Calculated properties

[r2SCAN shifted to the HSE06 gap] Cs6CaF8 (R-3): n(0) = 1.53, high-frequency dielectric constant = 2.33, index of refraction n for 589 nm light = 1.54, double refraction at long wavelengths = 0.004, birefringence at a wavelength of 589 nm = 0.005, Abbe value = 75
[r2SCAN] Cs2RbBiF6 (Fm-3m): mean atomic volume = 23.6 Å³/atom; vs experimental value: volume = 22.96 Å³/atom (diffraction)
[r2SCAN+rVV10] Tl4Ta2S11 (P-1): density-of-states mass of conduction electrons = 5.8 m0, effective conduction band density of states (300 K) = 3.5e+20 per cm³, energy separation between the two lowest conduction bands = 0.01 eV, hole effective mass m_p* = 1.8 m0, hole density-of-states effective mass = 3.0 m0, effective valence band density of states (300 K) = 1.3e+20 per cm³
[r2SCAN] Fe7Ir (I4/mmm): shortest Fe–Fe distance = 2.48 Å, Fe–Ir nearest-neighbor distance = 2.53 Å
[r2SCAN] ZnV2Te2O10 (P-1): average Bader volume of Zn = 8.7 Å³, average Bader volume of V = 6.5 Å³, average Bader volume of Te = 16.2 Å³, average Bader volume of O = 12.7 Å³
[r2SCAN] Pd3Zn (I4/mmm): formation energy per atom = -0.34 eV atom⁻¹
[r2SCAN shifted to the HSE06 gap] half-Heusler ScPtSb (F-43m): coefficient of direct absorption for 589 nm light = 19 per μm, ideal PCE at 0.5 μm absorber thickness (direct transitions only) = 20.9 %
[r2SCAN+U] RaLaFeO4 (I4mm): effective mass of electrons in the (001) plane = 26 m0, m_e* along c = 34 m0
[r2SCAN] V3Cr3Mn2 (Pmmm): λ_dip (reflectance) = 610 nm, reflectivity at the dip = 51 %
[r2SCAN] Sc2VCo3 (P63/mmc) (remark: metallic, and in good metals electrons carry most of the heat): B/G = 2.28, v_l = 5.70 km/s, transverse acoustic velocity = 3.00 km/s, Debye velocity = 3.35 km/s, θ_D = 416 K, glass limit of κ_lat = 1.1 W/m-K
[r2SCAN+rVV10] Sr6Au2NS (P21/c): resistivity × MFP, worst axis = 48.9 ×10⁻¹⁶ Ω m²
[r2SCAN+rVV10] Rb4SnSiS6 (Cm): formation energy per atom = -1.21 eV atom⁻¹
[r2SCAN] Zr2TiN (Immm): volume-normalized absorption cross section of a small nanosphere in water (400–700 nm) = 15 μm²/μm³, volume-normalized absorption cross section of a small nanosphere in water (700–1350 nm) = 5.2 μm²/μm³
[r2SCAN] La5Co2Te (I4/mcm): site-resolved magnetic moment (Co) = 0.79 μ_B
[r2SCAN] MnPd6Bi (P4/mmm): calculated band gap = 0.00 eV
[r2SCAN] SmAuSn (P63mc) (remark: metallic, and in good metals electrons carry most of the heat): B/G = 1.83, v_l = 3.71 km/s, transverse acoustic velocity = 2.08 km/s, Debye velocity = 2.32 km/s, θ_D = 238 K, glass limit of κ_lat = 0.52 W/m-K
[r2SCAN] CaMg2Ga (Cmcm): elastic stiffness constant C11 = 73.8 GPa, elastic stiffness constant C12 = 24.9 GPa, elastic stiffness constant C13 = 34.3 GPa, elastic stiffness constant C22 = 78.8 GPa, elastic stiffness constant C23 = 15.9 GPa, elastic stiffness constant C33 = 61.4 GPa
[r2SCAN+rVV10 shifted to the HSE06 gap] Na2TcI8 (C2/m): refractive index at 589 nm for light polarized along b = 2.40, n(589 nm) at 55° from c = 2.53, 589 nm refractive index along an indicatrix axis inclined at 20° to a = 3.92
[r2SCAN] PaPuP2 (R-3m): average Bader charge of Pa = 1.85 e, average Bader charge of Pu = 1.46 e, average Bader charge of P = -1.65 e
[r2SCAN] HfTi2Al (Cmcm): elastic shear modulus = 59.9 GPa, Young's modulus E = 152 GPa, Poisson's coefficient ν = 0.27, ρ_calc = 6.99 g/cm3, hydrostatic bulk modulus = 110 GPa, universal anisotropy factor A_U = 0.43
[r2SCAN+rVV10] Cs3Sn2Br7 (I4/mmm), recoil-free γ-ray resonance absorption by tin-119: Sn isomer shift relative to CaSnO3 or SnO2 = 4.05 mm/s, Sn Mössbauer ΔE_Q = 0.03 mm/s, electric field gradient (EFG) V_zz at tin nuclei = -0.40 ×10²¹ V/m², asymmetry parameter η of the Sn EFG tensor = 0.00
[r2SCAN] Co5B2P (I4/mcm): mean atomic volume = 9.1 Å³/atom
[r2SCAN] Ca3Ir2C (C2/c): elastic stiffness constant C46 = 1.3 GPa
[r2SCAN] Sr2ScTaS6 (P21/c): energy above the hull (EAH) = 33 meV atom⁻¹, cohesive energy per atom = 5.25 eV atom⁻¹, ρ_calc = 4.35 g/cm3, formation energy per atom including spin-orbit coupling = -1.920 eV atom⁻¹
[r2SCAN] Ba3ZrNb5O12 (P4/nmm): occupation n_2p per O atom = 5.0, E_F-referenced center of mass of the occupied O 2p partial DOS = -5.66 eV
[r2SCAN+rVV10] TlCeFeS3 (Cmcm): calculated band gap including spin-orbit coupling = 0.00 eV
[r2SCAN] Ca2Pt6AlB (R-3m): resistivity × MFP, worst axis = 17.6 ×10⁻¹⁶ Ω m²
[r2SCAN+rVV10] Tl3PaU3S8 (R-3m): effective valence band density of states (300 K) = 1.7e+19 per cm³, spacing between the uppermost valence band and the next one of like spin = 0.05 eV, energy distance to the opposite-spin VBM = 2.06 eV
[r2SCAN+rVV10] FrSrAt3 (Cmcm): mean atomic volume = 50.7 Å³/atom
[r2SCAN] Fe2RhSi (F-43m): interband part of Im ε(ω) at a photon energy of 0.5 eV = 20, interband part of Im ε(ω) at a photon energy of 0.75 eV = 11, interband part of Im ε(ω) at a photon energy of 1 eV = 13, interband part of Im ε(ω) at a photon energy of 1.25 eV = 19, interband part of Im ε(ω) at a photon energy of 1.5 eV = 30, interband part of Im ε(ω) at a photon energy of 2 eV = 28
[r2SCAN+U] Cs2BaCu2F7 (I4/mmm): formation energy per atom = -2.74 eV atom⁻¹
[r2SCAN] NaSm3GeS7 (P63): ab-plane hole mass = 1.6 m0, hole effective mass along the c axis = 1.7 m0